tetragonal GaZr2 (I4/mcm) by r2SCAN => ΔEf -0.53 eV/atom; vs measured: formation enthalpy -160.2 kJ/mol (powder, high-temperature direct synthesis calorimetry)
trigonal Cu2MoO3 (P3), no spin by r2SCAN => ΔEf -1.28 eV/atom
rhombohedral AlO4P (R3c) by r2SCAN => V/N 12.1 Å^3/atom; vs measured: AlO4P (P3121): volume 12.89 Å³/atom (diffraction)
monoclinic Co2RuY2 (C2/c), double counting: fixed, bands: r2scan, kelvin: 600 by r2SCAN+DMFT at 600 K with a fixed double counting, paramagnetic => DMFT-calculated electronic gap of the paramagnet 0.0 eV, largest dynamically screened local magnetic moment along a single axis in the paramagnetic phase (DMFT) 0.66 μB, maximum DMFT instantaneous local moment √⟨m_z²⟩ 1.55 μB
triclinic HfMnMo2 (P1) by r2SCAN => V/N 17.1 Å^3/atom
cubic Be3Fe (Pm-3m), no spin by r2SCAN => V/N 8.2 Å^3/atom
zinc-blende BeS by r2SCAN => ΔEf -1.22 eV/atom; vs measured: formation enthalpy -56.1 kcal/mol (sphalerite, powder)
trigonal Ge4Sr (P-3m1) by r2SCAN+rVV10 => net magnetic moment μ 0.00 μB per atom
monoclinic Mo2O6Zr (P21/c) by r2SCAN => ΔEf -2.62 eV/atom
Na2CdZnBr4 (I-42m) by HSE06 => theoretical energy gap 2.73 eV
monoclinic AlBe3Mn12Nb8 (P2/m), double counting: fixed, bands: pbesol, kelvin: 600 by PBEsol+DMFT at 600 K with a fixed double counting, paramagnetic => DMFT-calculated electronic gap of the paramagnet 0.0 eV, DMFT quasiparticle mass enhancement m*/mb 2.07, DMFT electronic specific heat coefficient per formula unit 183.6 mJ/(mol K²), largest dynamically screened local magnetic moment along a single axis in the paramagnetic phase (DMFT) 1.10 μB, maximum DMFT instantaneous local moment √⟨m_z²⟩ 2.32 μB
tetragonal Co2HMg2 (P4/mmm) by r2SCAN => net magnetic moment μ 0.00 μB per atom
orthorhombic AgBi2RbSn (Pmc21) by r2SCAN => net magnetic moment μ 0.00 μB per atom
orthorhombic OV (Pmmn), start: r²SCAN by spin-polarised G₀W₀@r2SCAN => energy of the lowest unoccupied d state above the CBM (G0W0 from r2SCAN) 0.00 eV
LaZr3N5 (R3m) by r2SCAN => V/N 13.5 Å^3/atom
cubic PtTi2W (Fm-3m) by r2SCAN => net magnetic moment μ 0.00 μB per atom
triclinic LaNbS6Sc2 (P-1) by r2SCAN+rVV10 => net magnetic moment μ 0.00 μB per atom
tetragonal As2Ba5C (I41/a) by r2SCAN => V/N 46.9 Å^3/atom
orthorhombic AsFeO4 (C2221) by r2SCAN+U+rVV10 => compression modulus 14 GPa
triclinic FH3O19P4V6 (P1) by r2SCAN+U => V/N 10.9 Å^3/atom
orthorhombic Be2N3O2Sc3 (Cmc21) by r2SCAN => net magnetic moment μ 0.00 μB per atom
Ta3C (P21/m) by r2SCAN => V/N 15.1 Å^3/atom
CuCoF3 (P-1) by r2SCAN+U => ρ_calc 5.12 g/cm³, decomposition energy (negative if stable) 37 meV/atom, density of states at the Fermi level 0.03 per eV per atom
tetragonal CrGe2 (110) (I4/mcm) by r2SCAN => surface energy σ 1.01 J m-2